First-principles data

## Sc2Ir6P (space group Fm-3m)
r2SCAN results
calculated E<sub>g</sub>: 0.00 eV

## double perovskite MoCoBa<sub>2</sub>O<sub>6</sub>
r²SCAN+U results
calculated E<sub>g</sub>: 2.19 eV

## PaRhPb (space group F-43m)
r2SCAN results
calculated E<sub>g</sub>: 0.37 eV

## AuLi<sub>3</sub>Te<sub>2</sub> (space group Pn-3m, cubic)
HSE06 results
calculated E<sub>g</sub>: 0.00 eV

## ReMo<sub>3</sub> (space group R-3m, rhombohedral)
r2SCAN results
calculated E<sub>g</sub>: 0.00 eV
expt.: ReMo3 (phase not stated): band gap = 0 eV (a metal, no gap)

## Ba<sub>2</sub>OBr<sub>2</sub> (space group Ibam, orthorhombic)
HSE06 results
calculated E<sub>g</sub>: 4.52 eV

## elpasolite Cs2NaYBr6 (space group Fm-3m)
HSE06 results
calculated E<sub>g</sub>: 5.45 eV

## SbSiTe₃ (space group R3̄, No. 148)
HSE06 results
calculated E<sub>g</sub>: 0.92 eV
expt.: band gap = 0.6 eV (powder, optical absorption edge)

## TiTl<sub>2</sub>O<sub>3</sub> (space group Pnma, orthorhombic)
HSE06 results
calculated E<sub>g</sub>: 2.57 eV

## Ni<sub>2</sub>Y<sub>3</sub>Ge<sub>3</sub> (space group Cmcm, orthorhombic)
r2SCAN results
calculated E<sub>g</sub>: 0.00 eV

## HgCsAs (space group P6<sub>3</sub>/mmc, hexagonal)
HSE06 with spin-orbit coupling results
calculated E<sub>g</sub>: 0.19 eV

## GeBrF (space group Pnma, orthorhombic)
rev-vdW-DF2 results
calculated E<sub>g</sub>: 2.72 eV